First-principles data

At the r²SCAN level, KFeF4 (R3m) shows a site magnetic moment (max.) of 3.96 μB, a spontaneous magnetization of 0.23 T and a FM stabilisation energy against the most favourable competing order of -100 meV per magnetic atom. According to r²SCAN+rVV10, Cs2LiIr(CN)6 (Fm-3m) has a formation energy from the elements of -0.32 eV/atom. At the r²SCAN level, Mn5Co2PtAs2 (P4_2/mmc) shows a spin polarisation of the current along its most favourable direction of 14 %, a maximum altermagnetic spin splitting of 0.57 eV, a mean altermagnetic band splitting of 0.075 eV and a stabilization energy of the best altermagnetic state over the best non-altermagnetic state of 16.4 meV per magnetic atom. At the r²SCAN+U level, Li6VCl8 (Fm-3m) shows a site magnetic moment (max.) of 2.49 μB, a spontaneous magnetization of 0.00 T and a FM stabilisation energy against the most favourable competing order of -1 meV per magnetic atom. At the r²SCAN+D4 level, As2Te10Cl4 (P1) shows a formation energy from the elements of -0.25 eV/atom. At the r²SCAN level, Sr2Bi3 (I4/mmm) shows a formation energy from the elements of -0.72 eV/atom. At the r²SCAN+rVV10 level, TlAlTe2 (P2_1/c) shows a volume of 33.3 Å³/atom. According to r²SCAN, Co2AlSi2 (P-3m1) has a volume of 12.1 Å³/atom. According to r²SCAN, PtIrF8 (C2) has a magnetic moment per atom of 0.10 μ_B/atom. At the GGA-PBE level, TiAl3-type TaPd3 shows a shear modulus G of 87 GPa and an elastic modulus of 231 GPa. According to r²SCAN, Sr2TiVO6 (Fm-3m) has a volume of 11.6 Å³/atom. Experimentally, CsTaCl6 (phase not stated) has a formation enthalpy of -1410 kJ/mol (single crystal, 298 K). According to r²SCAN+rVV10, CsTaCl6 (P4/nmm) has a formation energy from the elements of -1.90 eV/atom. At the scattering in proportion to the density of states in r²SCAN with spin-orbit coupling level, La3Au3Sb4 (I-43d) (temperature: 300, doping: 20) shows a thermopower at 300 K for electron doping of 10²⁰ cm⁻³ in the DOS scattering model of -34 μV K⁻¹ and a Seebeck coefficient at 300 K and a hole concentration of 10²⁰ cm⁻³ (scattering rate proportional to the DOS) of 162 μV K⁻¹. At the r²SCAN+rVV10 level, ZnScGaO4 (R3m) shows a D_calc of 5.18 g cm⁻³, a formation energy ΔEcp relative to the most competing phases of 39 meV per atom and an energy of cohesion of 5.54 eV/atom. Experiment gives AlSCl (orthorhombic) a density of 1.87 g/cm³. At the r²SCAN+rVV10 level, AlSCl (Pmn2_1) shows a D_calc of 2.23 g cm⁻³, a formation energy ΔEcp relative to the most competing phases of 22 meV per atom and an energy of cohesion of 4.21 eV/atom. At the r²SCAN level, KSmB4O8 (P2_12_12) shows a formation energy from the elements of -2.81 eV/atom. According to r²SCAN, Gd2Ni3B6 (Cmmm) has a volume of 10.7 Å³/atom. At the r²SCAN level, GdOs3BeB (P6_3/mmc) shows an incompressibility of 233 GPa. According to r²SCAN, CsTcH8 (C2/m) has a magnetic moment per atom of 0.00 μ_B/atom. When CuCl2 (monoclinic layered, C2/m) is measured, the ordered moment is 0.5 μB (for Cu, 2 K, neutron powder diffraction). According to r²SCAN+rVV10, CuCl2 (P21/c) has a site magnetic moment (max.) of 0.58 μB, a spontaneous magnetization of 0.00 T and a FM stabilisation energy against the most favourable competing order of -3 meV per magnetic atom. At the r²SCAN+rVV10 level, CsMgFeS3 (C2/m) shows a site magnetic moment (max.) of 3.46 μB, a spontaneous magnetization of 0.00 T and a FM stabilisation energy against the most favourable competing order of -188.4 meV per magnetic atom. According to r²SCAN, KTl5S3 (Cm) has a D_calc of 6.87 g cm⁻³, a formation energy ΔEcp relative to the most competing phases of 2 meV per atom and an energy of cohesion of 2.82 eV/atom. In the lab, ZnAl2S4 (Fd-3m) shows a band gap of 3.5 eV (single crystal, 300 K, optical absorption edge). At the DD-r²SCANH with spin-orbit coupling level, spinel ZnAl2S4 shows a calculated energy gap of 3.94 eV. According to r²SCAN+U, Ca2MnO4 (I4/mmm) has a calculated band gap after filling with magnesium of 3.08 eV.